Simulation summary

Task: estimate the PBEsol+D3 result for arsenic(III) selenide (As2Se3) (No. 164) (pressurized to 4 GPa).
Answer: V/N 21.6 A^3/atom
When As2Se3 (P21/c) at ambient pressure is measured, the volume is 25.62 Å³/atom (diffraction).

Q: What does N12 give for Sn5S4Se (No. 166)?
A: The V/N is 24.5 A^3/atom.

Q: What does r2SCAN meta-GGA give for Rb2Cu2SSe (Amm2)?
A: The V/N is 31.5 A^3/atom.

Task: estimate the PBEsol+U result for Mg10GdY (No. 12).
Answer: V/N 24.1 A^3/atom

Task: estimate the PET-OMat-S (machine-learned potential) result for SrMnRuP2 (No. 119) (remark: not the ground state).
Answer: V/N 18.1 A^3/atom

Task: estimate the Stillinger-Weber (force field) result for cubic mercuric telluride (No. 216) (under biaxial strain of +0.5% in the (110) plane).
Answer: V/N 33.9 A^3/atom
In the lab, unstrained HgTe (F-43m) shows a volume of 33.85 Å³/atom (diffraction).

Q: What does DFT (PBEsol) give for AlBN2 (No. 160) ([0001] axis strained uniaxially by -0.8%)?
A: The V/N is 8.1 A^3/atom.

Q: What does MACE-MPA-0 (machine-learned potential) give for KNbO3 (R-3)?
A: The V/N is 15.9 A^3/atom.
When KNbO3 (P4mm) is measured, the volume is 12.98 Å³/atom (diffraction).

Task: estimate the vdW-DF-cx result for rubidium tetrachlorozincate (Rb2ZnCl4) (No. 139).
Answer: V/N 27.4 A^3/atom
In the lab, Rb2ZnCl4 (Pnma) shows a volume of 29.95 Å³/atom (diffraction).

Q: What does HSE06 hybrid DFT give for Au2PbSb2 (No. 12)?
A: The V/N is 25.1 A^3/atom.

Task: estimate the PET-MAD-S 1.6 (machine-learned potential) result for ZnPtSb (No. 216).
Answer: V/N 19.7 A^3/atom

Q: What does PET-OMat-S (machine-learned potential) give for CdSnAsSb (No. 160) ([0001] axis strained uniaxially by +1.5%)?
A: The V/N is 33.3 A^3/atom.